{"compound": "IrAsTe", "space_group": "Pmn2₁, no. 31", "system": "(100) plane strained biaxially by -2%", "method": "PBEsol", "strain energy Es [meV atom⁻¹]": 15.03, "average in-plane normal stress (+ tensile, − compressive) [GPa]": -6.113}
{"compound": "B₂NP", "space_group": "P3m1, no. 156", "system": "under biaxial strain of +3% in the (101̄0) plane, other dimensions fixed", "method": "r2SCAN", "calculated minimum vertical band gap [eV]": 0.726}
{"compound": "tetragonal potassium niobate", "method": "PBEsol", "V/N [Å^3/atom]": 12.8, "observed": "volume = 12.98 Å³/atom (diffraction)"}
{"compound": "Cd₃GeI₈", "space_group": "R3̄m, no. 166", "method": "vdW-DF-cx", "calculated minimum vertical band gap [eV]": 2.089}
{"compound": "Pd₃Cd", "space_group": "Pm3̄m, no. 221", "method": "HISS", "minimum optical phonon frequency ω_min at the Γ point (imaginary modes negative) [cm^-1]": 128.9}
{"compound": "Ca2La4CoNi3", "space_group": "Cm", "system": "-1% biaxial strain in the (001) plane", "method": "PET-OMat-S (machine-learned potential)", "strain energy Es [meV atom⁻¹]": 1.073, "average in-plane normal stress (+ tensile, − compressive) [GPa]": -0.648}
{"compound": "Ta2WTi", "space_group": "Fm-3m", "method": "PET-OMat-S (machine-learned potential)", "formation energy [eV/atom]": -0.03}
{"compound": "Mg₂Zn₃CdO₆", "space_group": "P1, no. 1", "method": "PBEsol", "bulk modulus B0 [GPa]": 127}
{"compound": "Pb₃Si₅", "space_group": "R3m, no. 160", "method": "LDA", "remark": "without LO-TO splitting", "highest optical phonon frequency at Γ [cm^-1]": 457}
{"compound": "Ga₄SeS₃", "space_group": "Cm, no. 8", "method": "rVV10", "V/N [Å^3/atom]": 23.3}
{"compound": "Nb₆NiGa", "space_group": "Pm3̄, no. 200", "method": "PBEsol", "remark": "without LO-TO splitting", "highest optical phonon frequency at Γ [cm^-1]": 250}
{"compound": "BaRuCoAs₂", "space_group": "I4̄m2, no. 119", "method": "PBEsol", "electronic density of states near the Fermi level (within about 0.2 eV) [states/eV per atom]": 0.497, "polycrystalline shear modulus in the Voigt-Reuss-Hill approximation [GPa]": 48.11, "Young's modulus E in the Hill approximation [GPa]": 122.0, "elastic stiffness coefficient c11 [GPa]": 170.9, "elastic stiffness coefficient c12 [GPa]": 61.40, "elastic stiffness coefficient c13 [GPa]": 59.47}